Simulation summary

[hybrid DFT (HSE06)] NiNb2O6 (P42/mnm) (remark: doubtful: two programs disagree under PBEsol): computed band gap = 3.63 eV [lab value: NiNb2O6 (columbite-type orthorhombic, Pbcn): band gap = 2.2 eV]
[v2-sregTM] Sc2SeTe2 (R-3m), +1.6% biaxial strain in the (0001) plane: computed band gap = 0.49 eV
[LC-ωPBE] Al₂BiSb (P-4m2): computed band gap = 5.06 eV
[hybrid DFT (HSE06)] intermetallic Mg₆SnAl (P4/mmm), +1.5% biaxial strain in the (100) plane: computed band gap = 0.00 eV
[HSE06+D3] C₂H₉N₄O₄P (Cc): computed band gap = 6.60 eV
[DFT-PBEsol] intermetallic RuCo₆ (C2/m), +0.5% biaxial strain in the (100) plane: computed band gap = 0.00 eV
[hybrid DFT (HSE06)] lanthanum silver sulfide La₅AgS₈ (I-4), +0.8% biaxial strain in the (100) plane: computed band gap = 2.48 eV
[DFT (LDA)] C₁₈H₁₀Cl₂O₂S₂ (P-1), at 2 GPa: computed band gap = 1.16 eV [lab value: C18H10Cl2O2S2 (P-1) at ambient pressure: optical gap = 2.08 eV (295 K, optical spectroscopy)]
[PBEsol+SOC] ordered Cd₀.₅Zn₀.₅Te (Amm2): computed band gap = 0.00 eV
[PBE0] BaFeO₆Se (C2), spins parallel (remark: doubtful): computed band gap = 4.02 eV
[hybrid DFT (HSE06)] InGa3Sb3As (R3m), -3% uniaxial strain along [11-20], other dimensions held: computed band gap = 0.58 eV
[TPSSh] ordered Rb₀.₈K₀.₂I (Immm): computed band gap = 5.01 eV